Computed values

We ran PET-OMat-S (machine-learned potential) on SnGe in F$\bar{4}$3m and found that its bulk modulus is 43 GPa. We ran MACE-MPA-0 (machine-learned potential) on zinc-blende BeSe in F-43m and found that its bulk modulus is 86 GPa. In the lab, BeSe (F-43m) shows a bulk modulus of 92.2 GPa. When SnSiO$_{3}$ in P2/c is calculated with SevenNet-l3i5 (machine-learned potential), the bulk modulus is 66 GPa. We ran PET-OMat-S (machine-learned potential) on BaPd2Bi2 in P4/mmm and found that its bulk modulus is 48 GPa. We ran MACE-MPA-0 (machine-learned potential) on Ga$_{3}$ScO$_{6}$ in R3 and found that its bulk modulus is 181 GPa. When SrPbSi$_{2}$O$_{6}$ in P4/mmm is calculated with MACE-MPA-0 (machine-learned potential), the bulk modulus is 171 GPa. When bcc Fe (relaxed from bcc) is calculated with EAM (force field), the bulk modulus is 179 GPa. Measurements on it find a bulk modulus of 170 GPa (293 K). When ZrMoN$_{2}$ in P4/mmm is calculated with MACE-MPA-0 (machine-learned potential), the bulk modulus is 283 GPa. We ran MACE-MPA-0 (machine-learned potential) on CeAsO4 in I41/a and found that its bulk modulus is 119 GPa. When h-ScN in P63/mmc is calculated with MACE-MPA-0 (machine-learned potential), the bulk modulus is 168 GPa. Experiment gives ScN (Fm-3m) a bulk modulus of 221 GPa (powder, synchrotron XRD in a diamond anvil cell to 53.9 GPa). When Ag$_{5}$CuSn$_{2}$ in Pm is calculated with PET-MAD-S 1.6 (machine-learned potential), the bulk modulus is 83 GPa. When Ga2PAs in P3m1 (on the lattice of In2PAs) is calculated with PET-OMAD-S (machine-learned potential), the bulk modulus is 23 GPa. When HfN in P6$_{3}$mc is calculated with PET-OMAD-S (machine-learned potential), the bulk modulus is 196 GPa. Experiment gives HfN (rock salt, Fm-3m) a bulk modulus of 306 GPa (from single-crystal elastic constants). When WMo$_{5}$C$_{6}$ in Amm2 is calculated with MACE-MPA-0 (machine-learned potential), the bulk modulus is 385 GPa. We ran GGA-PBE on face-centered cubic Pt and found that its bulk modulus is 250 GPa. Measurements on it find a bulk modulus of 278 GPa. We ran MACE-MPA-0 (machine-learned potential) on cubic perovskite SrTiO$_{3}$ and found that its bulk modulus is 174 GPa. When it is measured, the bulk modulus is 174 GPa (perovskite, isotropic aggregate). When SiGe in I$\bar{4}$m2 is calculated with Tersoff (force field), the bulk modulus is 86 GPa. When zinc-blende AlP in F$\bar{4}$3m is calculated with PET-MAD-S 1.6 (machine-learned potential), the bulk modulus is 80 GPa. In experiments on it, the bulk modulus is 95 GPa. When NbCr$_{3}$C$_{4}$ in Pmmm is calculated with PET-OMat-S (machine-learned potential), the bulk modulus is 227 GPa. When MgAg in P3m1 is calculated with SevenNet-0 (machine-learned potential), the bulk modulus is 56 GPa. In experiments on MgAg (beta', Pm-3m), the bulk modulus is 65.5 GPa (single crystal, 300 K, from single-crystal elastic constants). We ran PET-OMat-S (machine-learned potential) on B2 ZnTi in Pm$\bar{3}$m and found that its bulk modulus is 111 GPa. We ran EAM (force field) on Fe$_{3}$CoPt$_{3}$Ni$_{5}$ in Pmm2 and found that its bulk modulus is 184 GPa. We ran GGA-PBE on MgHgS$_{2}$ in R3m and found that its bulk modulus is 53 GPa. We ran r2SCAN+rVV10 on 1T-PtS2 in P-3m1 and found that its bulk modulus is 50 GPa.